According to GGA-PBE, Pd6GeSi2 [P-6] has a volume of 14.8 Å³/atom. According to GGA-PBEsol, monoclinic Cd₃HgZnSe₅ [Cc] has a volume of 27.0 Å³/atom. According to PET-OMat-S (machine-learned potential), trigonal TiTaNb₄N₆ [P3m1] has a volume of 10.9 Å³/atom. According to GGA-PBE, tetragonal NdAlSi [I4₁md] (biaxial ε∥ = -1.5%, (001) plane) has a volume of 21.5 Å³/atom. According to PET-OMat-S (machine-learned potential), orthorhombic HfWO₅ [Pmn2₁] (biaxial ε∥ = +0.5%, (010) plane) has a volume of 14.7 Å³/atom. According to GGA-PBE, W2TeS6O3 [Cmmm] has a volume of 23.3 Å³/atom. At the GGA-PBE level, tetragonal CoCuHg₂ [P4/mmm] shows a volume of 16.3 Å³/atom. At the SCAN level, B1 rubidium fluoride shows a volume of 22.1 Å³/atom. Measurements on RbF (Fm-3m) find a volume of 22.43 Å³/atom (diffraction). According to MACE-MPA-0 (machine-learned potential), rhombohedral Cs₅AuSb₂ [R3̄m] has a volume of 46.3 Å³/atom. According to PET-OMat-S (machine-learned potential), monoclinic Pd₂Ag₇Cu₃Sn₄ [Pm] (uniaxial strain ∥ [001]: -3.6%) has a volume of 17.6 Å³/atom. According to r²SCAN, cubic indium mononitride has a volume of 15.6 Å³/atom. Measurements on InN (P63mc) find a volume of 15.39 Å³/atom (diffraction). At the rev-vdW-DF2 level, orthorhombic Li₂NiO₂ shows a volume of 9.4 Å³/atom. In the lab, Li2NiO2 (Immm) shows a volume of 9.39 Å³/atom (diffraction). According to GGA-PBE, NiMo [P4/mmm] has a volume of 13.2 Å³/atom. According to r²SCAN, orthorhombic Ti₂V₄TaNbSi₈ [Amm2] (uniaxial strain ∥ [100]: -2.4%) (remark: doubtful: it relaxed to a cell whose proportions differ from the given one's by over 8%) has a volume of 14.1 Å³/atom. According to GGA-PBEsol, orthorhombic In₃GaN₃As [Amm2] has a volume of 17.0 Å³/atom. At the r²SCAN level, vacancy-ordered double perovskite K2PtBr6 [Fm-3m] (at 2 GPa) shows a volume of 28.3 Å³/atom. Measurements on K2PtBr6 (Fm-3m) at ambient pressure find a volume of 30.80 Å³/atom (diffraction). At the GGA-PBEsol level, InScO3 [R3c] shows a volume of 12.2 Å³/atom. According to PET-OMat-S (machine-learned potential), orthorhombic Mg₂ScTa [Pmm2] (biaxial ε∥ = +0.8%, (001) plane) has a volume of 21.1 Å³/atom. At the CHGNet 0.3.0 (machine-learned potential) level, tetragonal lithium metagallate [I4₁/amd] shows a volume of 9.1 Å³/atom. Experimentally, LiGaO2 (Pna21) has a volume of 10.75 Å³/atom (diffraction). At the PET-MAD-S 1.6 (machine-learned potential) level, orthorhombic WMo₂Si₆ [C222] (uniaxial strain ∥ [100]: +2%) shows a volume of 13.4 Å³/atom. At the PET-OMat-S (machine-learned potential) level, orthorhombic W₂MoSi₆ [C222] (biaxial ε∥ = -2.4%, (010) plane) shows a volume of 13.1 Å³/atom. According to DFT-LDA, tetragonal MnNi₂Sb [P4/mmm] (ordered P4/mmm structure with 33% unlike-atom pairs) has a volume of 13.3 Å³/atom. Experiment gives MnNi2Sb (Fm-3m) a volume of 13.50 Å³/atom (diffraction). At the GGA-PBE level, tetragonal Hf₂Si₂PI [P4mm] shows a volume of 20.0 Å³/atom. According to r²SCAN, hexagonal HgLi₅ [P6̄m2] has a volume of 20.7 Å³/atom. According to GGA-PBE, CuPt-ordered InGaSb2 [R3m] (-2.4% biaxial strain in the (0001) plane) has a volume of 32.1 Å³/atom. According to GGA-PBE, rhombohedral barium metatitanate (at 5 GPa) has a volume of 12.9 Å³/atom. In the lab, BaTiO3 (R3m) at ambient pressure shows a volume of 12.83 Å³/atom (diffraction). According to EAM (force field), orthorhombic FeCo₉ [Amm2] has a volume of 11.2 Å³/atom. At the PBE+U level, hexagonal Ni₃Fe₂GeO₈ [P6₃mc] shows a volume of 10.5 Å³/atom. At the rigid-ion Morse (force field) level, tetragonal SrCaZrTiO₆ [P4̄2c] (uniaxial strain ∥ [001]: -1%) shows a volume of 12.7 Å³/atom. According to GGA-PBEsol, trigonal GaAlAs₂ [P3m1] (biaxial ε∥ = +1.5%, (0001) plane) has a volume of 23.5 Å³/atom. According to WC, cubic LiRhSc₂ [Fm3̄m] has a volume of 17.2 Å³/atom. According to GGA-PBEsol, B2 AuCd [Pm-3m] has a volume of 18.3 Å³/atom. In experiments on it, the volume is 18.30 Å³/atom (diffraction).